Computed values

At the PET-MAD-S 1.6 (machine-learned potential) level, Ru2Rh3Pt4 (space group C2/m) shows a volume of 14.4 Å³/atom.

At the rev-vdW-DF2 level, chlorine at the selenium position (site 1 of 4) in TaWS2Se2 (space group Pm) (substitution level 1/8) shows a substitution energy of 0.23 eV.

According to r²SCAN+rVV10, aluminum at the nickel position in nickel monosilicide (space group Pmmn) (substitution level 1/16) (remark: doubtful: it includes the strain energy of another functional's geometry) has a substitution energy of 2.49 eV.

According to r2SCAN, the (10-10) face of ordered Cs0.5K0.5NaTe (space group P-3m1) (9.3 Å thick) has an electron affinity of 2.35 eV.

According to r2SCAN, Rh4Co5 (space group I4/mmm) has a lattice constant a of 7.793 Å and a lattice constant c of 3.703 Å.

At the HSE06 level, BaBi3 (space group C2/m) shows a density of states within about 0.4 eV of the Fermi level of 0.220 states/eV per atom.

According to HSE06, yttrium at the strontium position in antiferrodistortive strontium titanate (substitution level 1/8) has a calculated widest gap near the Fermi level of 3.484 eV and a calculated gap between filled and empty levels of 0.000 eV. In experiments on undoped SrTiO3 (perovskite, I4/mcm), the band gap is 3.22 eV (single crystal, 8 K, photoluminescence).

At the AM05 level, vanadium at the titanium position (site 2 of 2) in Zr2Ti4CrN7 (space group I4/mmm) (doped with 25% vanadium) (remark: not the ground state) shows a density of states within about 0.4 eV of the Fermi level of 0.485 states/eV per atom, a spin polarisation near the Fermi level of 3.59 %, a net spin moment of the cell of 2.429 μB and a largest spin moment on one atom of 2.177 μB.

According to HSE06, 2H-niobium disulfide (space group P63/mmc) has a density of states within about 0.4 eV of the Fermi level of 0.628 states/eV per atom.

According to PBEsol+DMFT, ruthenium at the copper position in CuBS2 (space group I-42d) (substitution level 1/10) has a largest lasting moment of a d shell in the paramagnet of 0.769 μB and a largest instantaneous moment of a d shell of 1.343 μB.

At the r2SCAN level, Pt substituting for Zn in zinc-blende ZnSe (space group F-43m) (1 in 16) shows a calculated widest gap near the Fermi level of 0.758 eV and a calculated gap between filled and empty levels of 0.000 eV. In the lab, undoped ZnSe (F-43m) shows a band gap of 2.58 eV (298 K).

At the r2SCAN level, the (110) face of RuCuAl2 (space group Fm-3m) (8.4 Å thick) shows a density of states within about 0.2 eV of the Fermi level of 0.393 states/eV per atom.